InTlTe (C2/m, #12), on the lattice of TlInSe by OFR2 → density of states N(E) averaged over approximately E_F ± 0.2 eV 0.277 states/eV per atom
Na4HgP2 (R-3m), +1.5% uniaxial strain along [0001], other dimensions held by PBEsol → ⟨d_NN⟩ 2.704 angstrom, shortest Hg–neighbor distance in the first coordination shell 2.395 angstrom, first-shell Hg bond distance (max.) 2.395 angstrom
Sn4Se3SC4N4F4 (Pm, #6), +0.75% biaxial strain in the (001) plane by EV93 → calculated band gap 2.70 eV
AgCu2Br4 (P-42m), at 1 GPa by r2SCAN → R(589 nm) 6.016 %, index of refraction at 589 nm 1.641, imaginary part of the refractive index at 589 nm 0.098, index of refraction at 193 nm 2.304, imaginary part of the refractive index at 193 nm 0.663
TaLaBa2O6 (R-3, #148), -0.5% biaxial strain in the (11-20) plane by r2SCAN → V/N 16.1 Å3/atom
SnPb4S3Se2 (I4/mmm, #139), -2% uniaxial strain along [110] by HSE06 → V/N 26.9 Å3/atom
LiAu3La4 (Pmm2, #25), on the lattice of La4Au3Zn by SevenNet-0 (machine-learned potential) → G_VRH 7.81 GPa, E_Hill 22.32 GPa, Poisson's ratio (Hill) 0.429, isotropic aggregate V_P 2.721 km s⁻¹, transverse wave speed c_T in a polycrystalline solid 0.958 km s⁻¹, Debye temperature derived from elastic moduli 106.6 K
BeMnTe2 (I-42d) by HSE06 → effective mass of electrons 0.75 mₑ
Zn7Ru (Fm-3m, #225), +2% uniaxial strain along [001] by r2SCAN → calculated band gap 0.00 eV
AgSnGaF6 (P3), on the lattice of InSnGaF6 by Hartree-Fock → calculated minimum vertical band gap 11.94 eV
C6H6F8O6 (C2/c, #15), at 1 GPa by DD-r²SCANH → calculated band gap 9.63 eV
Ca3STe2 (P-3m1) by r2SCAN → m_h* (harmonic average over directions) 0.396 mₑ, G_VRH 30.12 GPa, E_Hill 74.02 GPa, single-crystal elastic constant C11 82.22 GPa, single-crystal elastic constant C12 24.82 GPa
ordered AlP0.5As0.5 (Pmn21, #31) by HSE06 (remark: doubtful: it includes the strain energy of another functional's geometry) → ΔE_f -0.68 eV per atom
AlHg2NaS4 (I-42m, #121) by HSE06 → V/N 24.3 Å3/atom
Cr3CP (Cmcm) by PBEsol → lattice parameter along the a axis 2.867 angstrom, unit cell dimension b 9.830 angstrom, length of lattice vector c 7.254 angstrom, D_calc 6.465 g/cc, ⟨d_NN⟩ 2.002 angstrom; vs experiment: a = 3.051, b = 9.702, c = 7.295 Å (on the paper's own axes)
Ga5C3N (P63mc, #186), on the lattice of Al5C3N by HSE06 → calculated band gap 1.50 eV